First-principles data

Crystal  Method  PBEsol volume at 300 K including vibrational effects [Å^3/atom]  expt.
pyrite-type OsTe2  PBEsol, at 300 K with vibrations  21.90  volume 21.81 Å³/atom (diffraction)